Formula, Symmetry, Case, Functional, Remark, Calculated VBM–CBM gap [eV], expt.
Pd2GeSi, P21, "(100) surface, 4.9 Å film", DFT (PBE), -, 0.00, -
Ga₂PAs (100) surface, "C2/m, #12", 13.1 Å slab, PBEsol+D3, doubtful: the gap is so narrow that the bands may be crossed or inverted, 0.09, "bulk Ga2PAs (alloy, F-43m): band gap = 2.0 eV (300 K)"
tetradymite-type Sb₂SeTe₂, "R3̄m, #166", "two-dimensional structure, N = 2 layers", DFT (LDA), -, 0.32, "bulk Sb2SeTe2 (R-3m): band gap = 0.34 eV (296 K, optical transmission)"
ReP3, Pnma, "(001) surface, 7.8 Å film", DFT (PBE), -, 0.00, -